- antifluorite sodium selenide (Fm3̄m): r2SCAN+D3 lattice parameter a 6.719 Å [experiment: a = 6.823 Å (antifluorite)]
- cubic yttrium oxide (Ia3̄): vdW-DF2 second-order elastic constant C33 199 GPa, second-order elastic constant C44 64.3 GPa, second-order elastic constant C66 64.3 GPa [experiment: C44 74.6 GPa (single crystal, 295 K, Brillouin spectroscopy)]
- Y3Fe5O12 (Ia-3d): BLYP ΔHf -2.32 eV atom⁻¹ [experiment: formation enthalpy -4980 kJ/mol (cubic garnet, powder, 298 K, oxide melt drop solution calorimetry)]
- Bi2Fe4O9 (Pbam): revTPSS calculated smallest direct gap 0.95 eV [experiment: Bi2Fe4O9 (Pbam): smallest direct gap 2.8 eV (film, optical)]
- monoclinic tungsten trioxide (P2₁/c): PBE ΔHf -2.17 eV atom⁻¹ [experiment: formation enthalpy -201.45 kcal/mol (298 K, yellow form)]
- α-NaFeO2-type KBiSe₂: revPBE calculated E_gap 1.13 eV [experiment: band gap 1.09 eV (powder, diffuse reflectance)]
- monoclinic europium(III) tungstate (C2/c): PBE0 (remark: of the electrons alone, at long wavelengths) refractive index 1.92, linear birefringence 0.0426
- stephanite (Ag₅SbS₄): LAK calculated E_gap 1.34 eV [experiment: band gap 1.6 eV (stephanite)]
- carobbiite (potassium fluoride): r2SCAN+rVV10 lattice parameter a 5.280 Å [experiment: a = 5.351 Å (rock salt)]
- tetragonal rubidium dihydrogen phosphate: AM05 volume per atom 13.5 Å³ per atom [experiment: RbH2PO4 (Fdd2): volume 13.04 Å³/atom (diffraction)]
- triclinic potassium dimolybdate (P1̄): r2SCANh ΔHf -2.22 eV atom⁻¹
- H3PO4 (P21/c): vdW-DF2 ΔHf -1.47 eV atom⁻¹ [experiment: formation enthalpy -1279 kJ/mol (298.15 K)]
- α-beryllium hydride: RPBE ΔHf -0.01 eV atom⁻¹ [experiment: BeH2 (phase not stated): formation enthalpy -4.6 kcal/mol (298.15 K)]
- LiGaO2 (Pna21): HSEsol bulk modulus B0 98 GPa
- hedenbergite (CaFeSi₂O₆): revPBE second-order elastic constant C33 141 GPa, second-order elastic constant C44 48.5 GPa, second-order elastic constant C66 53.0 GPa
- 1:2 ordered perovskite barium magnesium niobate: r2SCAN+D4 ΔHf -3.27 eV atom⁻¹